Simulation summary

With DFT (PBE), we obtain for HfGeSi₄N₈ [No. 1] a computed energy band gap of 2.49 eV.
With DFT (PBE), we obtain for the (11-20) surface of ZrWC [P3m1] (4.7 Å film) an average nearest-neighbor distance of 2.104 Å, a slab thickness between the outermost nuclei of 3.268 Å and a minimum nearest-neighbour distance of 2.016 Å.
With DFT (PBE), we obtain for Si₃Ge₃N₈ [No. 6] a mixing energy relative to Ge₃N₄ and Si₃N₄ in the P63/m structure of 15.38 meV/atom.
With DFT-LDA, we obtain for Nb6AlSn [Pm-3] an average DOS within approximately ±0.4 eV of the Fermi level of 1.163 states/eV per atom and a maximum zone-centre phonon frequency ω_max of the modelled cell of 283.6 1/cm.
Calculations on the (110) surface of ZnO (zinc oxide) [No. 216] (d_slab = 6.4 Å) with PBE0@PBE yield a conduction band minimum below the vacuum level of 4.08 eV. Experimentally, ZnO (P63mc) has an electron affinity of 4.5 eV.
Calculations on the (101) surface of TaP4 [P4/mmm] (5.4 Å film) with r2SCAN meta-GGA yield a vacuum work function of 4.75 eV.
Calculations on Ga₂AlN₃ [No. 71] with PBE0@PBE yield a computed smallest valence-to-conduction band gap at the same k-point of 3.366 eV. Experimentally, Ga2AlN3 (alloy, P63mc) has a band gap of 4.09 eV (film, photoluminescence peak).
With DFT (PBEsol), we obtain for the (010) surface of CoNiGeSi [No. 26] (d_slab = 11.6 Å) an average nearest-neighbor distance of 2.257 Å, a slab thickness between the outermost nuclei of 10.41 Å and a minimum nearest-neighbour distance of 2.192 Å.
Calculations on the (001) surface of TiO2(B) [C2/m] (12.7 Å film) with LAK (remark: doubtful: it includes the strain energy of another functional's geometry) yield a surface energy of 0.65 J/m^2. Experiment gives TiO2 (rutile, P42/mnm) a mean surface energy of 2.2 J/m² (surface enthalpy).
With PET-MAD-S 1.6 (machine-learned potential), we obtain for neutral antisite Si on the Ti sublattice in HfTiSi₄ [No. 38] (30-atom supercell, referenced to the pure elements) a formation energy E_f of 4.55 eV.
With DFT (PBEsol), we obtain for a freestanding sheet of Ga₄TeSe₃ a formation energy per atom of -0.47 eV per atom.
Calculations on Co₂AlSi₂ [No. 164] with DFT (PBE) yield an average DOS within approximately ±0.2 eV of the Fermi level of 0.308 states/eV per atom.